First-principles data

PBE predicts that a (11-20)-oriented surface of Ge3C in No. 156 (9.0 Å film) has a calculated band gap of 0.00 eV.
PBE predicts that a (100)-oriented surface of LaCuOS in No. 129 (8.0 Å film) has a calculated band gap of 1.67 eV. In the lab, bulk LaCuOS (P4/nmm) shows a band gap of 3.1 eV.
HSE06@PBE gives a (010)-oriented surface of ordered Sn0.5Si0.5O2 in No. 65 (12.9 Å film) a calculated band gap of 3.25 eV.
LDA predicts that a 2D slab of AgCdSb3 in No. 107 (2 layers) has a calculated band gap of 0.00 eV.
PBEsol gives Cs2Pt3S4 in Fmmm a calculated band gap of 1.54 eV.
HSE06@PBE gives a (11-20)-oriented surface of GaAl2AsSb2 in No. 156 (8.6 Å film) a calculated band gap of 1.39 eV.
HSE06@PBE predicts that a (10-10)-oriented surface of wurtzite ZnS in No. 186 (13.1 Å film) has a calculated band gap of 3.49 eV. In experiments on bulk ZnS (2H, P63mc), the band gap is 3.91 eV (2 K, gap at Gamma).
vdW-DF2 gives a (110)-oriented surface of tetrataenite (NiFe) (5.3 Å film) a calculated band gap of 0.00 eV.
PBEsol predicts that a (001) film of PdAs2 (about 9 Å thick, with Bi for the outermost As) has a calculated band gap of 0.00 eV.
optB86b-vdW gives a (0001)-oriented surface of ScCd3 in No. 194 (9.6 Å film) a calculated band gap of 0.00 eV.
HSEsol gives a (010)-oriented surface of In2GaAsP2 in No. 9 (18.5 Å film) a calculated band gap of 1.62 eV.
HSE06 gives rock-salt CsCl a calculated band gap of 6.12 eV. As measured, CsCl (Pm-3m) has a band gap of 8.3 eV.
rSCAN gives a (001)-oriented surface of orthorhombic SrH2 (10.8 Å film) a calculated band gap of 3.45 eV.
r2SCAN predicts that MgZrNi2In in No. 65 has a calculated band gap of 0.00 eV.
r2SCAN+D4 gives the (100) surface of SrAl4 in I4/mmm (6.6 Å film) a calculated band gap of 0.00 eV.
HSE06@PBE gives a 2D slab of ordered SnSe0.5Te0.5 in No. 12 (1 layer) a calculated band gap of 0.99 eV.
GW (G0W0 from PBE) gives ordered AlAs0.5P0.5 in No. 115 a calculated band gap of 1.84 eV.
HSE06@PBE predicts that a (100)-oriented surface of InGaAlN3 in No. 4 (4.9 Å film) has a calculated band gap of 1.93 eV.
HSE06 gives ordered SnS1.5Se0.5 in No. 8 a calculated band gap of 1.51 eV.
HSE06@PBE gives ordered Ge0.5Si0.5O2 in No. 65 a calculated band gap of 5.13 eV.
HSE06@PBE predicts that a 2D slab of Sn5ZnO6 in No. 6 (2 layers) has a calculated band gap of 1.80 eV.
HSEsol predicts that a (001)-oriented surface of ordered CuGa0.5Al0.5O2 in No. 58 (7.3 Å film) has a calculated band gap of 2.44 eV. As measured, bulk CuGa0.5Al0.5O2 (alloy, R-3m) has a band gap of 2.84 eV (optical absorption).
HSE06@PBE gives CaBrCl in No. 10 a calculated band gap of 6.36 eV.
PBE+D3(BJ) gives BaSr2Sn3O9 in No. 164 a calculated band gap of 0.49 eV.
PBEsol gives a (11-20)-oriented surface of HfTaNbC3 in No. 156 (6.4 Å film) a calculated band gap of 0.00 eV.
HSE06 predicts that ordered OsRuGe0.5Sn1.5 in No. 1 has a calculated band gap of 0.38 eV.
PBEsol gives a (10-10)-oriented film of Ag3In (about 8 Å thick) a calculated band gap of 0.00 eV.
optB88-vdW gives RbZnCl3 in P63/mmc a calculated band gap of 4.16 eV.
HSE06@PBE gives a (010)-oriented surface of ordered Hf0.5Zr0.5O2 in No. 7 (15.7 Å film) a calculated band gap of 5.65 eV.
PBEsol gives a (100) film of InAl6 (about 14 Å thick ({221} on the underlying cubic axes), with Zn for the outermost Al) a calculated band gap of 0.00 eV.
PBE gives the (110) surface of 3C-SiC in F-43m (4.7 Å film, hydrogen-capped) a calculated band gap of 2.72 eV. In experiments on bulk SiC (3C, F-43m), the band gap is 2.36 eV (approximate).
HSE06@PBE predicts that hexagonal Rb3Sb in P63/mmc has a calculated band gap of 0.67 eV. As measured, Rb3Sb (β, Fm-3m) has a band gap of 1.0 eV.